Computed values

With PET-OMAD-S+D3(BJ) (machine-learned potential), we obtain for As2 Ta1 (space group No. 12) (remark: without LO-TO splitting) a highest Γ-point phonon frequency of 285 cm-1. In the lab, As2 Ta1 (C2/m) shows a highest zone-centre phonon of 286 cm⁻¹ (by Raman scattering, on a single crystal).
With DFT-r2SCAN, we obtain for Al1 Sn3 V12 (space group No. 47) (under an applied pressure of 10 GPa) an atomic volume of 14.0 Å³ per atom.